Computed values

| compound | symmetry | method | remark | result | experiment |
|---|---|---|---|---|---|
| VMn2Ga | Fm-3m, no. 225 | r²SCAN | doubtful | lattice constant a 6.052 Å; mass per unit volume 6.908 g cm⁻³; mean distance to the closest neighbouring atom 2.621 Å; smallest interatomic separation 2.621 Å | a = 5.905 Å (polycrystal, X-ray diffraction) |
| Ta4Ir5 | I4/mmm, no. 139 | r²SCAN | doubtful: the cell's symmetry or starting geometry may have kept it from a lower structure | lattice constant a 8.502 Å; unit-cell edge length c 3.926 Å | - |